DFT results

[revM06] Mg₃CdTe₄ (#160): calculated E_gap = 3.91 eV [lab value: Mg3CdTe4 (alloy, F-43m): band gap = 2.8 eV (film)]
[r2SCAN+D3(BJ)] CuRbSe (#194), on the lattice of KCuSe: calculated E_gap = 0.74 eV
[rVV10] CdSr₂Cl₆ (#162), at 1.5 GPa: calculated E_gap = 3.40 eV
[DD-r2SCANH] AlYO₃ (#156), -2% biaxial strain in the (0001) plane: calculated E_gap = 5.88 eV
[DFT-LDA] Ag₂Pb₂SeTeF₂ (#99): calculated E_gap = 0.85 eV
[HSE06 hybrid DFT] BiTi₂Sb₃ (#42): calculated E_gap = 0.00 eV
[HSE06 hybrid DFT] InCdLiSe₃ (#8), +2.4% biaxial strain in the (001) plane: calculated E_gap = 1.95 eV
[DD-RSH-CAM] YTeF (#187): calculated E_gap = 1.51 eV
[DFT-LDA] Al₅CuY (#123): calculated E_gap = 0.00 eV
[HSE06 hybrid DFT] Hg₂Mg₂STe₃ (#25): calculated E_gap = 1.15 eV
[r2SCAN meta-GGA] ScY₂ZnN (#123): calculated E_gap = 0.00 eV
[rVV10] SnPb₃S₄ (#38), -0.8% biaxial strain in the (001) plane: calculated E_gap = 0.78 eV
[HSE06 hybrid DFT] CuAu-ordered AlGaN₂, at 6 GPa: calculated E_gap = 4.41 eV
[HSE06 hybrid DFT] Al₄GaAs₄Sb (#44): calculated E_gap = 1.79 eV
[HSE06@PBE] Cd₂MgSeTe₂ (#156): calculated E_gap = 1.63 eV
[DFT (PBEsol)] Ru₂Nb (#227): calculated E_gap = 0.00 eV
[DFT-LDA] MgSrS₂O₈ (#148): calculated E_gap = 6.05 eV
[WC] CdAg₂GeSe₃Te (#8): calculated E_gap = 0.00 eV
[vdW-DF] Au₂Pd₂Sr₂Si₃Ge (#5): calculated E_gap = 0.00 eV
[r2SCAN meta-GGA] Ga7P4Sb3 (R3m): calculated E_gap = 0.00 eV
[r2SCAN+rVV10] PbSnIn₂ (#119), +1% uniaxial strain along [010]: calculated E_gap = 0.00 eV
[HSE06+D3(BJ)] Pt₂TiSe₆ (#164), at 8 GPa: calculated E_gap = 0.00 eV
[HLE16] Al₅P₂As₃ (#160): calculated E_gap = 2.61 eV
[HSE06 hybrid DFT] InAgNi (#74): calculated E_gap = 0.00 eV